DFT results

Within PET-MAD-S 1.6 (machine-learned potential), ordered Ta0.25Nb0.75Bi in Pmm2, orthorhombic is found to have an energy of formation of 0.3 eV per atom.

Within PBE, niggliite (SnPt) is found to have a volume of 21 Å³ per atom. In the lab, it shows a volume of 19.78 Å³/atom (diffraction).

In4Ga3PAs6 in R3m (-1% uniaxial strain along [0001]) was studied in r2SCAN, where its calculated band gap equals 0.3 eV.

A 2D slab of ZrVPTe2 was studied in PBEsol, where its mean distance to the nearest neighbour equals 2.581 Å, its height between the outermost atoms equals 6.362 Å, its lattice constant a equals 3.612 Å and its mean distance from the V site to its 6 nearest neighbours equals 2.548 Å.

NiPdFe2B2 in Cm, monoclinic was studied in PBEsol, where its lattice constant a equals 7.264 Å, its lattice constant b equals 4.343 Å, its lattice constant c equals 7.206 Å, its density equals 8.719 g/cm³, its mean distance to the nearest neighbour equals 2.109 Å and its β of the conventional cell equals 90.16 °.

Within r2SCAN, AlFeBa2O5 in Imma, orthorhombic is found to have a net moment of 0.0 μB per atom.

Within r2SCAN, Pb2SiC in Cm, monoclinic is found to have a density of 8.553 g/cm³, a mean distance to the nearest neighbour of 2.234 Å, a lattice constant a of 18.61 Å, a lattice constant b of 3.300 Å, a lattice constant c of 5.871 Å and a β of the conventional cell of 101.8 °.

Pd2TaScSi2 in R3m, rhombohedral was studied in PBEsol (remark: doubtful: it includes the strain energy of another functional's geometry), where its energy of formation equals -0.6 eV per atom.

Within PBEsol, rock-salt SnTe in Fm-3m, cubic is found to have a density of 6.612 g/cm³, a mean distance to the nearest neighbour of 3.139 Å, a lattice constant a of 6.278 Å and a mean distance from the Te site to its 6 nearest neighbours of 3.139 Å. Experimentally, it has a density of 6.5 g/cm³ and a = 6.285 Å (NaCl type (B1)).

Within PBEsol, TiSnCa2O6 in P4/mmm, tetragonal is found to have an energy of formation of -2.7 eV per atom.

Within r2SCAN, SnCoLa3O8 in Cmcm, orthorhombic is found to have a net moment of 0.0 μB per atom.

Within SevenNet-0 (machine-learned potential), ordered In0.5Ga0.5Sb in P3m1, trigonal ((0001) biaxial strain, ε = +2%) is found to have a lowest optical phonon at the zone centre (negative if imaginary) of 42.35 cm⁻¹.